First-principles data

compound	space group	case	observed	method	remark	highest optical phonon frequency at Γ [1/cm]
PdTe5	P2/m, #10	-	-	HISS	without LO-TO splitting	194
Cu3AgCl4	I-42m, #121	+1.6% biaxial (001) strain at constant perpendicular cell length	-	LDA	without LO-TO splitting	250
BaPt3	R-3m, #166	ε = -4.5% along [11-20], all other strain components zero	-	HSE06	without LO-TO splitting	207
GeSi5C2	Pmm2	+3.6% uniaxial strain along [100]	-	r2SCAN	without LO-TO splitting	652
ordered In0.8Ga0.2As0.6Sb0.4	R3m, #160	+1.5% biaxial (11-20) strain at constant perpendicular cell length	-	SOGGA	without LO-TO splitting	211
SrBi2O6	P-31m, #162	+3% biaxial strain parallel to (10-10)	-	PET-MAD-S 1.6 (machine-learned potential)	without LO-TO splitting	553
Be4IrAl	F-43m, #216	-	-	PBEsol	without LO-TO splitting	804
ScCuSe2	Pnma, #62	-	-	PET-OMat-S (machine-learned potential)	without LO-TO splitting	274
ordered Hg0.5Mg0.5Se	Pmc21, #26	+1.2% biaxial strain parallel to (001)	-	r2SCAN	without LO-TO splitting	275
ordered Hg0.25Cd0.75Se	P-43m, #215	at the lattice parameters of HgZn3Se4	-	HSE06	without LO-TO splitting	243
cubic spinel Ge3N4	-	ε = +3% along [111], all other strain components zero	unstrained Ge3N4 (Fd-3m): highest zone-centre phonon 856 cm⁻¹ (powder, Raman spectroscopy)	PBEsol	without LO-TO splitting	790
ScRhPdCu	Pmmm, #47	-	-	PBEsol	without LO-TO splitting	247
ordered PbSnS1.5Se0.5	R-3m, #166	-	-	PBEsol	without LO-TO splitting	230
TeSe2	C2/m, #12	uniaxial [001] strain of +1%	-	optB86b-vdW	doubtful: it relaxed to a cell whose proportions differ from the given one's by over 8%; without LO-TO splitting	168
Ta2MoN3	P-62c, #190	-	-	HSE06	without LO-TO splitting	697
CdSnSeTe	R3m, #160	-	-	LDA	without LO-TO splitting	188